mercuric sulfide (No. 156) by SevenNet-0 (machine-learned potential) → volume per atom 27.1 Å^3/atom; vs expt.: HgS (F-43m): volume 25.05 Å³/atom (diffraction)